When Sc2InN3 (#164) is calculated with evGW@r²SCAN, the calculated minimum direct band gap is 3.724 eV. When ordered CuBr0.5I0.5 (#101) is calculated with HSE06+D3(BJ), the calculated minimum direct band gap is 3.281 eV and the orientationally averaged effective hole mass (harmonic average) is 0.721 m0. When WRu3N4 (#25) is calculated with MACE-MPA-0 (machine-learned potential), the mean atomic volume is 10 A^3/atom. Experimentally, NaHO (P21/m) has a volume of 10.98 Å³/atom (diffraction). When NaHO (#36) is calculated with DFT (r2SCAN), the mean atomic volume is 10 A^3/atom. We ran MACE-MPA-0 (machine-learned potential) on Pb2HfO4 (#135) and found that its elastic stiffness c44 is 17.53 GPa and its Poisson's ratio νH in the Hill approximation is 0.383. We ran DFT (r2SCAN) on bismuth phosphate (BiPO4) (#63) and found that its longest O bond length in the first coordination shell is 1.553 Å. When Ca4SeTe3 (Cmmm) (+3% uniaxial strain along [010]) is calculated with DFT-PBEsol, the E_strain is 6.924 meV atom⁻¹ and the uniaxial stress (+ tensile, − compressive) is 2.353 GPa. We ran PET-OMat-S (machine-learned potential) on ordered Sn0.5Ge0.5Se2 (#112) and found that its elastic stiffness c44 is 13.69 GPa, its Poisson's ratio νH in the Hill approximation is 0.296, its longitudinal sound speed in the polycrystalline material is 2.649 km/s, its transverse sound velocity vt of the polycrystalline aggregate is 1.426 km/s and its elastic Debye temperature θD is 151.2 K. We ran PET-MAD-S 1.6 (machine-learned potential) on ordered Ge0.25Si0.75 (#115) (at 0.5 GPa) and found that its mean atomic volume is 21 A^3/atom. When MgHg3SSe2Te (#8) (biaxially strained by +2.4% in the (100) plane) is calculated with DFT (r2SCAN), the lattice constant a is 8.668 Å, the b-axis length is 8.917 Å, the lattice parameter c is 7.695 Å, the density is 6.538 g/cm³, the mean nearest-neighbour (NN) spacing is 2.605 Å and the shortest Te–X distance (X in the first shell) is 2.806 Å. When CsNaSn2O3 (#5) is calculated with DFT-PBEsol, the transverse sound velocity vt of the polycrystalline aggregate is 1.235 km/s and the elastic Debye temperature θD is 143.0 K. When Au7Cu (#225) is calculated with rev-vdW-DF2, the heat of formation is 0.0 eV atom⁻¹.